First-principles data

Q: What does DFT-PBEsol give for FeAl in Imma?
A: The volume per atom is 12.2 A^3/atom.
As measured, FeAl (Pm-3m) has a volume of 12.32 Å³/atom (diffraction).

Task: estimate the hybrid DFT (HSE06) result for triclinic Ag₂CdSnS₂Se₂ in #1.
Answer: volume per atom 26.5 A^3/atom

Q: What does DFT (r2SCAN) give for trigonal Co₂In₃ in #164?
A: The volume per atom is 17.9 A^3/atom.

Task: estimate the DFT-PBEsol result for TiCoAs in Pnma.
Answer: volume per atom 13.1 A^3/atom

Task: estimate the PET-MAD-S 1.6 (machine-learned potential) result for RaN2 in C2/c.
Answer: volume per atom 20.5 A^3/atom

Q: What does DFT-PBEsol give for hexagonal Cu₂Sn₃ in #194?
A: The volume per atom is 20.3 A^3/atom.

Q: What does DFT (r2SCAN) give for rhombohedral Ga₅N₂PAs₂ in #160?
A: The volume per atom is 17.4 A^3/atom.

Q: What does PET-MAD-S 1.6 (machine-learned potential) give for CdCN2 in R-3m?
A: The volume per atom is 13.2 A^3/atom.
Measurements on CdCN2 (R-3m) find a volume of 13.10 Å³/atom (diffraction).

Task: estimate the DFT (r2SCAN) result for orthorhombic WCo₅PtAl in #38.
Answer: volume per atom 12.2 A^3/atom

Task: estimate the hybrid DFT (HSE06) result for orthorhombic SrPd₂As₂P₂ in #71.
Answer: volume per atom 21.1 A^3/atom

Q: What does DFT-PBEsol give for Mg3RhAg2 in P-3m1?
A: The volume per atom is 16.5 A^3/atom.

Task: estimate the hybrid DFT (HSE06) result for Hf4Zr4C4N in C2/m.
Answer: volume per atom 15.3 A^3/atom

Q: What does DFT (r2SCAN) give for orthorhombic ZnVO₃ in #62?
A: The volume per atom is 9.6 A^3/atom.

Q: What does hybrid DFT (HSE06) give for orthorhombic LaRh₂Pt₃ in #65?
A: The volume per atom is 17.9 A^3/atom.

Task: estimate the r2SCAN+D3(BJ) result for triclinic In₆AlGaSe₆S₂ in #1.
Answer: volume per atom 27.5 A^3/atom

Q: What does hybrid DFT (HSE06) give for perovskite strontium hafnium sulfide in #62?
A: The volume per atom is 23.3 A^3/atom.

Q: What does PET-OMat-S (machine-learned potential) give for monoclinic Hf₂TiPd₂Ni₂As₄ in #6?
A: The volume per atom is 16.7 A^3/atom.

Task: estimate the DFT (r2SCAN) result for monoclinic CaAs₂ in #11.
Answer: volume per atom 23.1 A^3/atom

Q: What does DFT-PBEsol give for monoclinic Ca₃MgGe₈O₂₀ in #6?
A: The volume per atom is 10.7 A^3/atom.

Q: What does DFT-PBEsol give for Ni3PdGe4 in Cc?
A: The volume per atom is 13.8 A^3/atom.

Q: What does DFT (r2SCAN) give for monoclinic BaSbAs in #11?
A: The volume per atom is 33.0 A^3/atom.

Task: estimate the DFT (r2SCAN) result for tetragonal Ta₂VSi₂ in #127.
Answer: volume per atom 14.8 A^3/atom

Q: What does DFT-PBEsol give for orthorhombic V₂WSi₆ in #21?
A: The volume per atom is 12.8 A^3/atom.

Q: What does PET-OMat-S (machine-learned potential) give for Cr3FeCo4 in Fmm2?
A: The volume per atom is 10.6 A^3/atom.